Calculated properties

| formula | space group | system | theory | calculated electronic band gap [eV] | experiment |
|---|---|---|---|---|---|
| Ba$_2$TlInSb$_2$ | Cm, #8 | - | HISS+SOC | 0.65 | - |
| Sr$_2$Pd | Fm$\bar{3}$m, #225 | - | HSE06 hybrid DFT | 0.00 | - |
| GaB$_3$Sb$_2$As$_2$ | Cm, #8 | +2% uniaxial strain along [010] | LC-ωPBE | 5.22 | - |
| Rb$_2$PdH$_6$ | Fm$\bar{3}$m, #225 | - | HSE06 hybrid DFT | 4.49 | - |
| Ta$_2$Se | P4/nmm, #129 | +1% biaxial strain in the (001) plane | HSE06+D3(BJ) | 0.00 | unstrained Ta2Se (P4/nmm): band gap 0 eV (a metal, no gap) |
| Cu$_4$ZnAl | C2/m, #12 | +1.5% biaxial strain in the (100) plane | HSE06 hybrid DFT | 0.00 | - |
| K2TaNbO6 | Imm2 | - | HSE06 hybrid DFT | 3.56 | KTa0.5Nb0.5O3 (alloy): band gap 3.6 eV |
| Al$_5$InAs$_6$ | P$\bar{3}$1m, #162 | -1% uniaxial strain along [1-100] | HSE03 | 0.00 | - |